Calculated properties

Na2SrPbCl6 (space group R3, No. 146), shear strain of +1.12% between the [11-20] and [1-100] directions by hybrid DFT (HSE06) → calculated min. direct gap 5.378 eV
BeZn3Te4 (space group R3m), +2.25% shear strain between [1-100] and [0001] by DFT-LDA → calculated min. direct gap 1.355 eV
w-boron arsenide, under uniaxial strain of -1.5% in the [0001] direction by hybrid DFT (HSE06) → calculated min. direct gap 2.854 eV [expt.: unstrained BAs (zinc blende, F-43m): smallest direct gap = 4.12 eV (300 K, spectroscopic ellipsometry)]
Sr2TeF2 (space group I4/mmm) by N12-SX → calculated min. direct gap 3.354 eV
MgCdGa4O8 (space group F-43m, No. 216), at the lattice parameters of MgCdIn4O8 by hybrid DFT (HSE06) → calculated min. direct gap 2.733 eV
argutite (germanium oxide) by DFT-LDA → calculated min. direct gap 1.736 eV [expt.: band gap = 4.68 eV (rutile, 10 K, optical absorption)]
ScIn2AlN4 (space group R-3m, No. 166), biaxially strained by +2.4% in the (0001) plane by DFT (PBEsol) → calculated min. direct gap 1.649 eV
ZnCd4SSe4 (space group Imm2) by DFT (PBEsol) → calculated min. direct gap 0.603 eV
Na2Ga2O2SSe (space group Pm, No. 6) by evGW0@r²SCAN → calculated min. direct gap 4.595 eV
SrCaNI (space group R3m), on the lattice of SrCaNBr by hybrid DFT (HSE06) → calculated min. direct gap 2.975 eV
RbLiTe (space group P4/nmm) by hybrid DFT (HSE06) → calculated min. direct gap 3.116 eV
Li2InGaS4 (space group I-4, No. 82) by hybrid DFT (HSE06) → calculated min. direct gap 3.690 eV, directionally averaged hole effective mass (harmonic mean) 0.685 m0
MgZn2O3 (space group I4/mmm, No. 139), biaxially strained by +0.8% in the (001) plane by B1WC → calculated min. direct gap 4.090 eV [expt.: MgZn2O3 (alloy, P63mc): band gap = 3.99 eV (film, optical transmission)]
RuPtO4 (space group Cmmm, No. 65), under 4 GPa pressure by HSE12s+SOC (remark: doubtful) → calculated min. direct gap 1.713 eV
Ba4PbO5 (space group I4, No. 79) by RS-DDH → calculated min. direct gap 4.314 eV
Rb2MgGeTe4 (space group I-42m), -0.8% biaxial strain in the (100) plane by B3LYP → calculated min. direct gap 2.111 eV
Li3VSe4 (space group P-43m, No. 215) by DD-RSH-CAM → calculated min. direct gap 4.190 eV
HgZn2CdSSe3 (space group Cm, No. 8) by BEEF-vdW → calculated min. direct gap 0.288 eV
Mg4Se3Te (space group Cm, No. 8) by r²SCANh+SOC → calculated min. direct gap 3.029 eV
MgHgSi2As4 (space group I-4, No. 82), at the lattice parameters of MgHgSi2P4 by M05-2X → calculated min. direct gap 3.872 eV
Ba3CaSe4 (space group P4/mmm, No. 123), under uniaxial strain of -1.5% in the [110] direction by DFT (PBEsol) → calculated min. direct gap 1.688 eV
ScGaAlN3 (space group Imm2, No. 44), -3% (001) biaxial strain, out-of-plane dimension fixed by DFT (r2SCAN) → calculated min. direct gap 2.215 eV
Si3GeSn2 (space group I-4m2, No. 119), biaxially strained by +1% in the (001) plane by DFT (r2SCAN) → calculated min. direct gap 0.388 eV
GaBrI2 (space group P-1, No. 2), under 2 GPa pressure by MS-PBEl → calculated min. direct gap 2.247 eV